First-principles data

compound	space group	case	method	remark	result	experiment
CdCr$_{2}$As$_{2}$O$_{10}$	Fddd	-	r²SCAN	-	largest spin moment on one atom 2.340 μB	-
ferrous chloride	C2/m	fixed MnCl$_{2}$ cell	r²SCAN	-	largest spin moment on one atom 3.611 μB	unstrained FeCl2 (hexagonal, R-3m): ordered moment 4.4 μB (for Fe, neutron diffraction)
cobalt chloride	-	nanosheet, uniaxially strained by -0.75% along a shortest lattice vector	r²SCAN	-	largest spin moment on one atom 2.628 μB; energy relative to the unstrained cell 0.343 meV/atom; uniaxial stress, positive in tension -0.307 N/m	-
Rb$_{2}$Co$_{3}$S$_{4}$	Fmmm	-	PBEsol	-	largest spin moment on one atom 0.923 μB	-
Rb$_{2}$K$_{2}$V$_{5}$O$_{12}$	P$\bar{3}$m1	-	r²SCAN	-	largest spin moment on one atom 2.180 μB	-
Cs$_{2}$CuCrO$_{4}$	Cmc2$_{1}$	-	PBE+U	-	largest spin moment on one atom 1.290 μB	-
manganese selenide	I$\bar{4}$m2	-	TPSS	-	largest spin moment on one atom 4.156 μB	-
LuFeSn$_{3}$Ge	Cmmm	-	PBE	-	largest spin moment on one atom 1.830 μB	-
Eu$_{2}$Pd$_{7}$P$_{4}$	Pmn2$_{1}$	-	PBE+U	-	largest spin moment on one atom 6.710 μB	-
MgCoZn$_{8}$O$_{10}$	P3m1	-	PBE+U	-	largest spin moment on one atom 2.700 μB	-
CdI2-type cobalt(II) bromide	-	FM	rev-vdW-DF2	-	largest spin moment on one atom 2.422 μB	CoBr2 (P-3m1): ordered moment 2.86 μB (for Co, 4.2 K)
SrCoNiF7	C2	-	r²SCAN	-	largest spin moment on one atom 3.190 μB	-
W$_{3}$Cr$_{2}$Si$_{3}$	Cmcm	-	PBE	-	largest spin moment on one atom 0.000 μB	-
chromium thiophosphate	-	nanosheet	LDA	-	largest spin moment on one atom 3.076 μB	-
Sr$_{3}$Mn$_{2}$MoO$_{9}$	P6$_{3}$/mmc	-	r²SCAN	-	largest spin moment on one atom 3.730 μB	-
NiGaAlO$_{4}$	Imma	-	PBE+U	-	largest spin moment on one atom 1.810 μB	-
CrVO4-type PVO$_{4}$	Cmcm	FM	LAK	-	largest spin moment on one atom 1.885 μB	PVO4 (Cmcm): ordered moment 0.8 μB (for V, at 2 K, by neutron diffraction, on a powder)
BaCa$_{3}$Mn$_{4}$F$_{16}$	Cm	-	r²SCAN	-	largest spin moment on one atom 4.610 μB	-
HfVO$_{4}$	P2$_{1}$	-	r²SCAN	-	largest spin moment on one atom 1.021 μB	-
Ca$_{2}$V$_{2}$Ta$_{2}$O$_{9}$	P$\bar{3}$c1	-	PBE+U	-	largest spin moment on one atom 2.670 μB	-
FeI2	-	sheet, +2% biaxial strain in its plane	HSE06	not the ground state; doubtful: the run may have ended in a false, metastable or unconverged electronic or spin state	largest spin moment on one atom 3.591 μB	-
Bi2MnFeO6	P21/c	-	r²SCAN	-	largest spin moment on one atom 4.040 μB	-
CsVBr$_{3}$	P6$_{3}$/mmc	(10$\bar{1}$0) in-plane biaxial strain of +4.5%	r²SCAN	not the ground state	largest spin moment on one atom 2.597 μB; energy relative to the unstrained cell 13.46 meV/atom; mean in-plane stress, positive in tension 1.340 GPa	unstrained CsVBr3 (CsNiCl3 type, P63/mmc): ordered moment 1.87 μB (for V, neutron diffraction)
CaV$_{9}$Rh	P6$_{3}$/mmc	-	PBE	-	largest spin moment on one atom 0.000 μB	-